Computed values

Crystal	Symmetry	System	Method	Remark	Highest Γ-point phonon frequency [1/cm]	observed
AgInTe<sub>2</sub>	I-42m, no. 121	biaxially strained by +1% in the (110) plane	GAM	without LO-TO splitting	178	unstrained AgInTe2 (I-42d): highest zone-centre phonon 168 cm⁻¹ (far-infrared reflectivity)
Ir<sub>3</sub>Mg	Cmmm, no. 65	-	vdW-DF-cx	without LO-TO splitting	340	-